Within rev-vdW-DF2, Hf4TiSe8Te2 (space group P3m1) is found to have a heat of formation of -1.19 eV/atom.
Within HSE06+BSE, Sc₂CdGeO₅ (space group P3m1, no. 156) (on the lattice of Sc2ZnGeO5) is found to have an optical reflectance for 589 nm light of 20.59 % and a n(589 nm) of 2.661.
Ag₃BiSe₄ (space group Pc, no. 7) was studied in MACE-MPA-0 (machine-learned potential), where its bulk modulus K equals 38 GPa.
Ti3Te (space group Pm-3n) (+1% uniaxial strain along [001]) was studied in r²SCAN+SOC, where its electronic density of states near the Fermi level (within about 0.2 eV) equals 1.435 states/eV per atom, its energy difference ΔE with respect to the unstrained lattice equals 0.996 meV/atom and its longitudinal stress in uniaxial tension (+) or compression (−) equals 1.688 GPa.
Within HSE, Sn₃Ga (space group Pm3̄m, no. 221) (on the lattice of Cu3Ga) is found to have an electronic density of states near the Fermi level (within about 0.2 eV) of 0.316 states/eV per atom, a c11 of 680.6 GPa, a c12 of 740.4 GPa and a c44 of 192.6 GPa.
ordered Ta₀.₂₅Nb₀.₇₅S₂ (space group Imm2, no. 44) (at 4.5 GPa) was studied in r²SCAN+D3(BJ), where its maximum distance from S to its first-shell neighbors equals 2.469 Å and its volume change equals -7.639 %.
Experiment gives HgTe (F-43m) a volume of 33.85 Å³/atom (diffraction). wurtzite HgTe (space group P63mc) was studied in DFT-LDA, where its cell volume per atom equals 33.2 Å³/atom.
Within DFT-LDA, FeCd₂Al₃Ga₃ (space group P6̄2m, no. 189) is found to have a net spin moment of 0.03 μ_B/atom.